DFT results

1. TaNbP2 in Imm2: PET-MAD-S 1.6+D3(BJ) (machine-learned potential) volume 15.6 Å³/atom
2. Mn₂SSe in R3̄m, +3.6% biaxial strain in the (11-20) plane: MACE-MPA-0 (machine-learned potential) (remark: not the ground state) volume 19.4 Å³/atom
3. AuAg₃ in P6₃/mmc: DFT (PBE) volume 17.7 Å³/atom
4. Hf₂ZrTiO₈ in Pm, -3% biaxial strain in the (001) plane: MACE-MPA-0 (machine-learned potential) volume 11.3 Å³/atom
5. ZrVS₄ in P3̄m1: PBE+D3(BJ) volume 19.0 Å³/atom
6. beta-NiZn in Pm-3m, -2.4% uniaxial strain along [001]: DFT (PBE) volume 12.0 Å³/atom; vs experiment: unstrained NiZn (Pm-3m): volume = 12.30 Å³/atom (diffraction)
7. BaSrIrO₄ in I4mm, +2.4% biaxial strain in the (001) plane: DFT (PBEsol) volume 14.7 Å³/atom
8. Li8ZrO6 in R-3: DFT (PBE) volume 9.3 Å³/atom
9. InGa₂AlO₆ in Cm, -2% uniaxial strain along [001]: DFT (PBE) volume 11.4 Å³/atom
10. AuScF4 in R-3m: DFT (r2SCAN) volume 13.5 Å³/atom
11. InB₃N₂P₂ in P6̄m2: DFT (LDA) volume 14.4 Å³/atom
12. Sb₄S₃Te₃ in C2/m, at 3 GPa: PBE+D3(BJ) volume 26.4 Å³/atom